Computed values

Ba2HgO3 (R-3m) by revTPSS => computed lowest direct band-gap energy E$_{dir}$ 2.537 eV
Li3Au3H4F2 (Cm) by PBEsol => volume per atom 11.1 Å³ per atom
triclinic In$_4$S$_2$TeSe$_3$ (P1) by r2SCAN => mean clamped-ion dielectric constant 6.545, long-wavelength refractive index n$_∞$ averaged over polarisation directions 2.558
rhombohedral NbCo$_3$Si$_4$ (R3) by PBEsol => computed bandgap energy 0.00 eV
tetragonal LaZn$_3$Ge (I4mm) by PBEsol => Debye characteristic temperature from elastic data 337.3 K
ErIrSi3 (I4mm) by SevenNet-0 (machine-learned potential) => lowest q = 0 optical phonon frequency ν$_{opt}$ (minus sign if imaginary) 71.44 cm-1
α-SnSe (Pnma), +6.75% shear strain between [010] and [100] by optB88-vdW => lowest q = 0 optical phonon frequency ν$_{opt}$ (minus sign if imaginary) 25.00 cm-1
Hf2ZrTi3N6 (C2/m), at 6 GPa by r2SCAN => a-axis lattice constant 5.372 Å, b-axis lattice constant 9.306 Å, unit-cell parameter c 5.324 Å, density 8.954 g/cm3, average nearest-neighbour interatomic distance 2.155 Å, shortest N–neighbor distance in the first coordination shell 2.131 Å
hexagonal Mg$_3$RhAl$_3$Si$_2$ (P$\bar{6}$2m) by r2SCAN => ΔE$_f$ -0.36 eV atom⁻¹
trigonal MgZnS$_2$ (P3m1), under 2 GPa by PBEsol => computed bandgap energy 2.50 eV
Y2Ni2Cu (Immm) by r2SCAN => average DOS within approximately ±0.2 eV of the Fermi level 0.559 states/eV per atom, modulus of rigidity (Hill average) 26.39 GPa, Young's modulus (Voigt–Reuss–Hill average) 72.69 GPa, isotropic Poisson ratio (VRH) 0.377, polycrystalline longitudinal elastic wave velocity v$_l$ 4.465 km s⁻¹, polycrystalline shear wave velocity 1.983 km s⁻¹
SnPb3Ge8 (Cm) by MACE-MPA-0 (machine-learned potential) => modulus of rigidity (Hill average) 16.43 GPa, Young's modulus (Voigt–Reuss–Hill average) 44.02 GPa, ω$_{max}$(Γ) of the simulation cell 232.2 cm-1, energy of mixing ΔE$_{mix}$ (reference states: SnGe$_2$ and PbGe$_2$, both in space group Imma) 8.445 meV per atom, isotropic Poisson ratio (VRH) 0.339, polycrystalline longitudinal elastic wave velocity v$_l$ 3.236 km s⁻¹
In2CrN3 (C2/m) by PBE0 => computed bandgap energy 2.55 eV
NaAgCdGeO4 (I-4), on the lattice of NaAgCdPbO4 by SevenNet-l3i5 (machine-learned potential) => lowest q = 0 optical phonon frequency ν$_{opt}$ (minus sign if imaginary) 33.98 cm-1
trigonal CaLaPtCu (P3m1) by r2SCAN => ΔE$_f$ -0.63 eV atom⁻¹
monoclinic GaAl$_3$N$_4$ (C2/m), -1.5% biaxial strain in (001), no Poisson relaxation by WC => computed bandgap energy 3.31 eV [expt.: Al0.75Ga0.25N (alloy, wurtzite, P63mc): band gap 5.25 eV (film, 300 K, deep-UV photoluminescence)]
Sc2ZrIn (P4/mmm) by PET-OMAD-S (machine-learned potential) (remark: doubtful: it relaxed to a cell whose proportions differ from the given one's by over 8%) => modulus of rigidity (Hill average) 29.75 GPa, Young's modulus (Voigt–Reuss–Hill average) 77.55 GPa, C$_{11}$ 108.7 GPa, C$_{12}$ 22.72 GPa, C$_{13}$ 62.49 GPa, C$_{33}$ 81.67 GPa
wurtzite-derived Mg$_2$PN$_3$, (100) biaxial strain, ε = -1% by PBEsol (remark: without LO-TO splitting) => highest phonon wavenumber at q = 0 (without LO–TO splitting) 991 cm-1
Nb3ReS8 (R3m) by GFN1-xTB (tight binding) (remark: doubtful: it relaxed to a cell whose proportions differ from the given one's by over 8%) => computed bandgap energy 0.00 eV
orthorhombic CuAgSn$_8$ (C222) by MACE-MPA-0 (machine-learned potential) => volume per atom 25.5 Å³ per atom
tetragonal CsCl$_2$ (I4/mmm), uniaxial strain ∥ [100]: -1% by r2SCANh => computed lowest direct band-gap energy E$_{dir}$ 3.287 eV
hexagonal MoW$_3$Se$_8$ (P$\bar{6}$m2) by r2SCAN+rVV10 => lowest q = 0 optical phonon frequency ν$_{opt}$ (minus sign if imaginary) 98.02 cm-1
orthorhombic GaAl$_3$N$_3$P (Amm2), under 3 GPa by r2SCAN => computed bandgap energy 0.00 eV
cubic RuPdSi (F$\bar{4}$3m) by PET-OMat-S (machine-learned potential) => volume per atom 15.1 Å³ per atom
triclinic Sn$_3$As$_2$SeS$_5$ (P1), (010) biaxial strain, ε = +1% by PET-OMAD-S (machine-learned potential) (remark: without LO-TO splitting) => highest phonon wavenumber at q = 0 (without LO–TO splitting) 340 cm-1
SbI3Br2Cl6 (P-1), at 3 GPa by rVV10 => lowest q = 0 optical phonon frequency ν$_{opt}$ (minus sign if imaginary) 51.09 cm-1
1T-NbTe$_2$ (P$\bar{3}$m1) by HSE06+D3(BJ) => average DOS within approximately ±0.2 eV of the Fermi level 0.494 states/eV per atom, avg. Fermi velocity v$_F$ 5.873 10⁵ m/s
orthorhombic Pd$_4$Cu (Fmmm) by LDA => computed bandgap energy 0.00 eV
orthorhombic Ta$_5$Nb$_3$Au$_2$ (Amm2) by PET-OMat-S (machine-learned potential) => modulus of rigidity (Hill average) 42.25 GPa, Young's modulus (Voigt–Reuss–Hill average) 117.4 GPa, ω$_{max}$(Γ) of the simulation cell 203.8 cm-1, energy of mixing ΔE$_{mix}$ (reference states: Ta$_4$Au and Nb$_4$Au, both in space group Fmmm) -4.154 meV per atom, isotropic Poisson ratio (VRH) 0.389, polycrystalline longitudinal elastic wave velocity v$_l$ 4.009 km s⁻¹
tetragonal GaP (I4mm) by PBEsol => C$_{13}$ 47.11 GPa, C$_{33}$ 125.8 GPa, C$_{44}$ 32.92 GPa, isotropic Poisson ratio (VRH) 0.308, polycrystalline longitudinal elastic wave velocity v$_l$ 5.443 km s⁻¹, polycrystalline shear wave velocity 2.867 km s⁻¹ [expt.: GaP (F-43m): Poisson's ratio 0.31 (single crystal), longitudinal speed of sound 6.33 km/s, transverse speed of sound 3.75 km/s]
orthorhombic AgZn$_2$AlSe$_2$S$_2$ (Fmm2) by GW (G0W0@r2SCAN) => computed bandgap energy 2.79 eV
tetragonal CoCuSn$_4$ (P4/mmm) by MACE-MPA-0 (machine-learned potential) => volume per atom 21.4 Å³ per atom